{"formula": "monoclinic Ag3Ba4In", "sg": "Pm", "case": "(10-1) facet", "xc": "DFT (r2SCAN)", "remark": "on the second side of (10−1), N next to Ba, H to Ag and Ba", "barrier to splitting gaseous NH3 in r2SCAN [eV]": 0.17, "barrier to splitting adsorbed NH3 in r2SCAN [eV]": 0.82, "transition-state energy for splitting NH3 in r2SCAN [eV]": 0.166, "energy of NH3's fragments side by side in r2SCAN [eV]": -1.48}
{"formula": "triclinic In17RuSe27", "sg": "P1", "xc": "r²SCAN+rVV10", "formation energy [eV/atom]": -0.64}
{"formula": "rhombohedral Mg2Zn7", "sg": "R-3m", "case": "(11-20) facet", "xc": "DFT (r2SCAN)", "remark": "perhaps lowered by a distortion", "surface energy [J/m2]": 0.91}
{"formula": "Nb4GaC2", "sg": "Cmcm", "xc": "DFT (PBEsol)", "net magnetic moment [μB/atom]": 0.00}
{"formula": "Sc11Ge10", "sg": "I4/mmm", "case": "(213) surface", "xc": "DFT (r2SCAN)", "surface energy [J/m2]": 1.30}
{"formula": "hexagonal Co3Ni2Y", "sg": "P6/mmm", "case": "(21-31) facet", "xc": "DFT (r2SCAN)", "work function [eV]": 3.94}
{"formula": "monoclinic O6Si2Zr", "sg": "C2/c", "xc": "DFT (r2SCAN)", "bulk modulus [GPa]": 100}
{"formula": "monoclinic calcium monoaluminate", "sg": "P21", "xc": "DFT (r2SCAN)", "density [g/cm³]": 2.94, "energy above competing phases [meV/atom]": 16, "cohesive energy [eV/atom]": 6.26, "measured": "CaAl2O4 (P21/c): density = 2.98 g/cm³ (printed as relative density)"}
{"formula": "orthorhombic Ba3O", "sg": "Cmme", "case": "(001) facet", "xc": "DFT-LDA", "work function [eV]": 2.51}
{"formula": "orthorhombic Co5Fe2Sn", "sg": "Pbam", "xc": "DFT (r2SCAN)", "shear modulus [GPa]": 43, "Young's modulus [GPa]": 120}
{"formula": "monoclinic AsGeSbZn", "sg": "Cc", "xc": "a search for surface states (r²SCAN+rVV10)", "remark": "may differ on a face or cut of like energy; a narrow gap among heavy atoms, without spin-orbit coupling", "calculated reach of empty surface states into the gap [eV]": 0.19, "calculated reach of filled surface states into the gap [eV]": 0.00, "calculated part of the gap that surface states fill [eV]": 0.19}
{"formula": "rhombohedral Co7Y2", "sg": "R-3m", "case": "(10-14) facet", "xc": "DFT (r2SCAN)", "surface energy [J/m2]": 1.87}
{"formula": "CrCuAl", "sg": "P4/nmm", "xc": "DFT (r2SCAN)", "bulk modulus [GPa]": 109}
{"formula": "tetragonal As2BaNi2", "case": "(001) facet, slab: large", "xc": "the study of adsorption in BEEF-vdW (on RPBE's structures)", "spread of the adsorption energy of S over BEEF-vdW's ensemble [eV]": 0.14}
{"formula": "Cu3SbTe4", "sg": "I-42m", "case": "neutral Te vacancy, Te-rich", "xc": "r²SCAN+rVV10", "formation energy [eV]": 1.33}
{"formula": "AgPb15Zr16O48", "sg": "R3", "xc": "r²SCANh", "formation energy [eV/atom]": -2.67}
{"formula": "trigonal C2Ti3Zr", "sg": "P-3m1", "xc": "DFT (r2SCAN)", "volume [Å³/atom]": 14.4}
{"formula": "orthorhombic CdGeIn2N4", "sg": "Pmn21", "case": "(110) facet", "xc": "r²SCAN+rVV10", "surface energy [J/m2]": 1.61}
{"formula": "In3GeO6", "sg": "R-3", "xc": "DFT (r2SCAN)", "formation energy [eV/atom]": -1.68}
{"formula": "LiGe2N3", "sg": "Cmc21", "xc": "hybrid DFT (HSE06)", "calculated band gap [eV]": 4.38, "measured": "band gap = 3.9 eV (powder, diffuse reflectance)"}
{"formula": "tetragonal GdO4V2", "sg": "I41/amd", "xc": "r²SCAN+rVV10", "bulk modulus [GPa]": 185}
{"formula": "monoclinic Al13Co4", "sg": "C2/m", "case": "(11-2) facet, non-spin-polarized", "xc": "DFT (r2SCAN)", "surface energy [J/m2]": 1.52}
{"formula": "monoclinic AlCuO8S2", "sg": "C2/m", "xc": "r²SCANh", "calculated band gap [eV]": 4.32}
{"formula": "tetragonal AsCuGa2Se2", "sg": "I-4m2", "case": "(100) facet", "xc": "r²SCAN+rVV10", "semilocal ionisation energy [eV]": 4.78, "semilocal electron affinity [eV]": 4.47}
{"formula": "cubic InNZr3", "sg": "Pm-3m", "xc": "DFT (r2SCAN)", "formation energy [eV/atom]": -0.96}
{"formula": "Zr5Bi", "sg": "P-62m", "xc": "DFT (r2SCAN)", "shear modulus [GPa]": 26, "Young's modulus [GPa]": 72}
{"formula": "rhombohedral dimolybdenum trioxide", "sg": "R-3c", "case": "(0001) facet", "xc": "r²SCAN+U", "surface energy [J/m2]": 1.52}
{"formula": "Ag2CuFeO4", "sg": "P2/m", "xc": "r²SCAN+U", "largest atomic moment [μB]": 3.99, "magnetisation [T]": 0.00, "lead of parallel spins over the best other order [meV per magnetic atom]": -13}
{"formula": "rhombohedral Bi2GeTe4", "sg": "R-3m", "xc": "r²SCAN+D4", "density [g/cm³]": 7.24, "energy above competing phases [meV/atom]": 29, "measured": "density = 7.54 g/cm³ (hexagonal)"}
{"formula": "rhombohedral ditin trioxide", "sg": "R-3", "xc": "G₀W₀@r²SCAN", "calculated band gap by G0W0 [eV]": 4.01}
{"formula": "orthorhombic O4SbTa", "sg": "Pnna", "xc": "hybrid DFT (HSE06)", "calculated least direct gap [eV]": 4.16, "density [g/cm³]": 7.41, "energy above competing phases [meV/atom]": -25, "measured": "O4SbTa (stibiotantalite, Pna21): density = 7.53 g/cm³; O4SbTa (Pna21): band gap = 3.7 eV (powder, diffuse reflectance)"}
{"formula": "tetragonal As4MgSi2Zn", "sg": "I-4", "xc": "DFT (r2SCAN)", "density [g/cm³]": 4.12, "energy above competing phases [meV/atom]": 14, "cohesive energy [eV/atom]": 3.34}